compound; space group; case; method; remark; formation energy per atom [eV/atom]; expt.
Ba2CdAs2 (barium cadmium arsenide); Cmc2_1, No. 36; -; LDA; doubtful: it includes the strain energy of another functional's geometry; -0.96; -
zirconium silicate (ZrSiO4); P2, No. 3; -; MACE-MPA-0+D3(BJ) (machine-learned potential); -; -3.08; ZrSiO4 (zircon, I41/amd): formation enthalpy = -2033.4 kJ/mol, or -3.5125 eV/atom
Li2Ga2Se3S; Cm, No. 8; -; r2SCAN; doubtful: it includes the strain energy of another functional's geometry; -0.94; -
Mg2AlTaO6; Fm-3m; -; MACE-MPA-0 (machine-learned potential); -; -2.65; -
In5GaAs2P4; P1; -; PBEsol; -; -0.22; -
cadmium indium selenide (CdIn2Se4); I-42m, No. 121; -; PET-MAD-S 1.6 (machine-learned potential); -; -0.73; -
SnGe2Si9; Cm, No. 8; -; rev-vdW-DF2; doubtful: it includes the strain energy of another functional's geometry; 0.05; -
WZ indium phosphide; -; -; LDA; -; -0.21; InP (F-43m): formation enthalpy = -75 kJ/mol (298 K, thermochemical tables)
EuGe2-type CaSi2; P-3m1; -; MACE-MPA-0 (machine-learned potential); -; -0.38; CaSi2 (6-layer polytype, R-3m): formation enthalpy = -113.4 kJ/mol (powder, 298 K, Knudsen effusion mass spectrometry and microbalance)
B1 vanadium carbide; -; -; PET-OMat-S (machine-learned potential); -; -0.48; formation enthalpy = -101.9 kJ/mol (NaCl type)
Ga2TeSe; P3m1, No. 156; freestanding sheet, 1 layer; PBE+D3(BJ); -; -0.35; -
Ti2TaNbCo12; I4/mmm; -; PW91; doubtful: it includes the strain energy of another functional's geometry; -0.23; -
boron nitride (BN); P-6m2, No. 187; -; SCAN; doubtful: it includes the strain energy of another functional's geometry; -1.45; BN (hexagonal, P63/mmc): formation enthalpy = -254.4 kJ/mol (298 K)
In2TeSe; P3m1, No. 156; -; r²SCAN+D3(BJ); -; -0.54; -
alpha-nickel(II) sulfide; -; -; LDA; -; -0.54; formation enthalpy = -92.8 kJ/mol (NiAs type, 298 K)
CsRbHfF6 (cesium rubidium hafnium fluoride); P3m1, No. 156; -; vdW-DF-C09; -; -3.81; -
ilmenite-type lithium tantalate; R-3, No. 148; -; PBE; -; -2.67; LiTaO3 (hexagonal, R3c): formation enthalpy = -1419.2 kJ/mol, or -2.9418 eV/atom (298 K)
LaYO2I2; Imma, No. 74; -; MACE-MPA-0+D3(BJ) (machine-learned potential); -; -3.06; -
HfSnSe4; C2/m; -; PBE; doubtful: it includes the strain energy of another functional's geometry; -0.80; -
Pd2PtCo3O6 (palladium platinum cobalt oxide); C2/m, No. 12; -; PBEsol; doubtful: it includes the strain energy of another functional's geometry; -0.92; -
Mg2Cd2HgTe2Se3; P1; -; PET-OMat-S+D3(BJ) (machine-learned potential); -; -0.61; -
PbSbAsO6; P312, No. 149; -; PBEsol; doubtful: it includes the strain energy of another functional's geometry; -1.36; -
TiTaO4 (titanium tantalum oxide); I4_1md, No. 109; -; PBEsol; -; -2.93; -
tantalum diselenide (TaSe2); P6_3/mmc, No. 194; freestanding sheet, 1 layer; PBE+D3(BJ); -; -0.69; -
indium sulfide (In2S3); P6_1, No. 169; -; PBE; doubtful: it includes the strain energy of another functional's geometry; -0.52; In2S3 (SOL-A): formation enthalpy = -85 kcal/mol (298 K)
Bi2Sb2Se3Te3; Pm; sheet, 1 layer; PET-MAD-S 1.6+D3(BJ) (machine-learned potential); -; -0.21; -
PtMo3Se8 (platinum molybdenum selenide); Pmm2, No. 25; -; PBE; doubtful: it includes the strain energy of another functional's geometry; -0.43; -
ZrTiSi2; P21/m; -; optB86b-vdW; doubtful: it includes the strain energy of another functional's geometry; -0.83; -
β-Ge3N4; P63/m; -; PBE; doubtful: it includes the strain energy of another functional's geometry; 0.02; Ge3N4 (phase not stated): formation enthalpy = -15.7 kcal/mol, or -0.0973 eV/atom (298 K)
WSiC2; R3m, No. 160; -; PBEsol; -; 0.31; -
CdMgZnO3; Cm; -; PBE; -; -1.68; -
Sb4Se3Te3; Pm, No. 6; freestanding sheet, 1 layer; PBE+D3(BJ); -; -0.08; -